Simulation summary

Within HSE06, an ultrathin sheet of Sc₂SeTe₂ is found to have a calculated bandgap energy of 1.06 eV.
Within PBEsol, TiTaCo₆ [P4/mmm] ((100)-plane biaxial strain: +4.5%) is found to have an electronic DOS in a window of about ±0.2 eV centered on the Fermi energy of 1.108 states/eV per atom, a spin polarization ratio near the Fermi energy of -75.32 % and a largest local spin magnetic moment μ_spin of 1.131 μB.
Within LDA, WS2 [P63/mmc] (-1% biaxial strain in the (0001) plane) is found to have a calculated bandgap energy of 0.85 eV. Experiment gives unstrained WS2 (P63/mmc) a band gap of 1.49 eV (scanning tunnelling spectroscopy).
Within PBEsol, NaCuO [P4/mmm] is found to have a volume per atom of 14.0 A^3/atom. Experimentally, NaCuO (I4/m) has a volume of 15.31 Å³/atom (diffraction).
RuCo2NiSi8 [R3m] (-4.5% uniaxial strain along [11-20]) was studied in r2SCAN, where its unit-cell parameter a equals 3.812 angstrom, its length of lattice vector c equals 38.66 angstrom, its density ρ equals 5.346 g/cm^3, its average nearest-neighbor distance ⟨dNN⟩ equals 2.289 angstrom, its smallest first-neighbour distance of silicon equals 2.237 angstrom and its longest center-to-vertex distance in the Si coordination polyhedron equals 2.892 angstrom.
Zr₂AsO [R3̄m] (external pressure of 7.5 GPa) was studied in revPBE (remark: doubtful: the average over energy may be far from the value at the Fermi level itself, and can even change the other way), where its electronic DOS in a window of about ±0.2 eV centered on the Fermi energy equals 0.539 states/eV per atom.
Within GW (G₀W₀@PBE), La₂Se₂HI [Pmm2] is found to have a calculated bandgap energy of 0.70 eV.
Within WC, copper is found to have a DOS at the Fermi level of 0.286 states/eV per atom, an avg. Fermi velocity vF of 11.37 10⁵ m/s, an elastic tensor component C11 of 202.0 GPa and an elastic tensor component C12 of 153.6 GPa. Experiment gives Cu (Fm-3m) a C11 of 176.2 GPa (single crystal, extrapolated to 0 K) and a C12 of 123 GPa (fcc, single crystal, 298 K).
Within LAK, SnSi₂CGe₂ [I4̄m2] is found to have a formation energy per atom of 0.52 eV atom⁻¹.
ErNbO₂ [R3̄m] was studied in PBEsol, where its volume per atom equals 11.8 A^3/atom.
Ga3Al2N4As [R3m] was studied in PBE, where its density ρ equals 4.829 g/cm^3, its average nearest-neighbor distance ⟨dNN⟩ equals 1.993 angstrom, its unit-cell parameter a equals 3.134 angstrom, its length of lattice vector c equals 47.80 angstrom and its average distance from the N site to its 4 nearest neighbors equals 1.935 angstrom.
TaMoS₃Se [P3m1] was studied in LDA, where its formation energy per atom equals -1.02 eV atom⁻¹.
Within r2SCAN, quartz (silica) [P3₂21] ((0001)-plane biaxial strain: +1%) is found to have a conduction-band effective mass of 0.50 m0. Measurements on SiO2 (amorphous) find an electron mass of 0.5 m_e (film, tunnelling effective mass, thermally grown thin oxide, Fowler-Nordheim tunnelling).
Within MACE-MPA-0 (machine-learned potential), magnesium germanium nitride [P3m1] ((0001)-plane biaxial strain: +2%) is found to have an E_strain of 8.149 meV atom⁻¹ and a mean in-plane normal stress in the tension-positive convention of 5.018 GPa.
TaWCo6 [P-6m2] was studied in PBEsol, where its unit-cell parameter a equals 5.080 angstrom, its length of lattice vector c equals 4.078 angstrom, its density ρ equals 13.09 g/cm^3, its average nearest-neighbor distance ⟨dNN⟩ equals 2.461 angstrom, its smallest first-neighbour distance of cobalt equals 2.409 angstrom and its longest center-to-vertex distance in the Co coordination polyhedron equals 2.671 angstrom.
Within PBE, indium antimonide (+0.5% axial strain in the [001] direction) is found to have a density ρ of 5.370 g/cm^3, an average nearest-neighbor distance ⟨dNN⟩ of 2.875 angstrom, a smallest first-neighbour distance of indium of 2.875 angstrom, a longest center-to-vertex distance in the In coordination polyhedron of 2.875 angstrom and a mean ε_trans of -0.176 %. Experimentally, unstrained InSb (F-43m) has a density of 5.76 g/cm³ (solid at its melting point).
Within PBEsol, Li₃Ge [Fm3̄m] (at the lattice parameters of In₃Ge) is found to have a calculated bandgap energy of 0.00 eV.
GeO2 [Cc] (+0.75% biaxial strain in the (001) plane) was studied in LDA, where its calculated Eg (direct) equals 3.196 eV. Experiment gives unstrained GeO2 (rutile, P42/mnm) a band gap of 4.6 eV.
Within rev-vdW-DF2, SnPb₄SSe₄ [I4mm] (-1% axial strain in the [100] direction) is found to have an E_strain of 0.425 meV atom⁻¹ and an axial stress under uniaxial loading (tensile positive) of -0.465 GPa.
Within PBE+D3(BJ), Sn₄S₃Se₃Te₂ [Pm] is found to have an electronic DOS in a window of about ±0.4 eV centered on the Fermi energy of 0.213 states/eV per atom.
Within PET-OMat-S+D3(BJ) (machine-learned potential), AlTaCl₈ [P2] (remark: without LO-TO splitting) is found to have an ω_max(Γ) of 554 cm-1.
Within rigid-ion Morse (force field), Mg₄Zn₃O₇ [R3̄m] is found to have an elastic tensor component C44 of 102.0 GPa, a Hill-averaged Poisson ratio of 0.251, a longitudinal wave speed cL in a polycrystal of 7.854 km s⁻¹, a speed of sound (shear waves, polycrystal) of 4.528 km s⁻¹ and a θD^el of 711.2 K.
Within SevenNet-l3i5 (machine-learned potential), Ca₃ZnO₄ [Pm3̄m] is found to have a volume per atom of 13.2 A^3/atom.
Within PBEsol, tetragonal barium carbide [I4/mmm] is found to have a density ρ of 4.016 g/cm^3, an average nearest-neighbor distance ⟨dNN⟩ of 1.827 angstrom, a unit-cell parameter a of 4.314 angstrom, a length of lattice vector c of 7.170 angstrom and an average distance from the Ba site to its 10 nearest neighbors of 3.083 angstrom. Experimentally, BaC2 (I4/mmm) has a density of 3.9 g/cm³ (X-ray density) and a = 4.394, c = 7.125 Å (powder, diffraction).